Computed values

Task: estimate the HSE06 hybrid DFT result for the (11-20) surface of InAl3As3Sb (space group P3m1) (4.2 Å film).
Answer: surface energy 0.49 J m⁻²

Task: estimate the MACE-MPA-0 (machine-learned potential) result for orthorhombic Al$_{5}$As$_{2}$P$_{2}$Sb (space group Imm2, No. 44).
Answer: VRH shear modulus G 37.96 GPa, E$_{Hill}$ 98.61 GPa, highest Γ-point phonon frequency of the simulation cell 413.6 cm-1, E$_{mix}$ (ref. Al$_{5}$As$_{4}$Sb and Al$_{5}$P$_{4}$Sb, both Imm2) 0.334 meV atom⁻¹, Poisson's ratio (Hill) 0.299 and empirically predicted hardness H$_{V}$ 5.732 GPa

Task: estimate the BEEF-vdW result for the (100) face of tetragonal In$_{4}$GaAsSb$_{4}$ (space group I-4m2, No. 119) (6.7 Å thick film).
Answer: ionisation energy 4.76 eV

Task: estimate the r2SCAN meta-GGA result for a W atom occupying a Ti lattice site (WTi) in tetragonal TiMn$_{3}$Ir$_{2}$Al$_{2}$ (space group P-4m2, No. 115) (substituted fraction x = 1/4) (remark: doubtful).
Answer: density of states within about 0.4 eV of the Fermi energy 0.705 states/eV per atom, spin polarization near the Fermi level -42.07 %, total spin magnetic moment of the cell 37.03 μ_B and maximum atom-resolved spin moment 3.463 μ_B

Task: estimate the HSE06 hybrid DFT result for the (001) surface of Rh2Ga5 (space group C2/c) (7.1 Å film) (remark: doubtful: it includes the strain energy of another functional's geometry).
Answer: surface energy 1.05 J m⁻²

Q: What does r2SCAN meta-GGA give for the (001) surface of Ga2Al (space group P4/mmm) (12.2 Å film) (remark: doubtful)?
A: The density of states within about 0.2 eV of the Fermi energy is 0.316 states/eV per atom.

Task: estimate the SOGGA result for the (10-10) face of hexagonal ScAuIn (space group P6$_{3}$/mmc, No. 194) (4.1 Å thick film).
Answer: density of states within about 0.2 eV of the Fermi energy 0.643 states/eV per atom

Q: What does vdW-DF-cx give for a (100) film of Ti2MoAl3 (about 8 Å thick (on the ordered crystal's own axes), with Ge for the outermost Al)?
A: The density of states within about 0.2 eV of the Fermi energy is 0.670 states/eV per atom.

Task: estimate the HSE06 hybrid DFT result for the (010) surface of alpha-HGaO2 (space group Pnma) (4.5 Å film).
Answer: calculated direct gap E$_{g}$,dir 4.765 eV
In the lab, HGaO2 (Pnma) shows a band gap of 4.9 eV (nanostructure, UV-vis absorption).

Task: estimate the PET-OMat-S (machine-learned potential) result for the (100) face of tetragonal Mn$_{2}$Fe$_{5}$Co (space group I4mm, No. 107) (5.9 Å thick film).
Answer: surface energy 2.49 J m⁻²

Q: What does DFT (PBEsol) give for the (110) face of tetragonal ordered Ta$_{0.625}$Nb$_{0.375}$ (space group P4/mmm, No. 123) (4.6 Å thick film)?
A: The surface energy is 2.50 J m⁻².

Q: What does HSE06 hybrid DFT give for a neutral Ir vacancy (VIr) (site 2 of 3) in tetragonal La$_{2}$TiIr$_{4}$Ge$_{3}$ (space group P-4m2, No. 115) (30-atom supercell, elemental reference states) (remark: doubtful: it includes the strain energy of another functional's geometry)?
A: The formation enthalpy is 2.26 eV.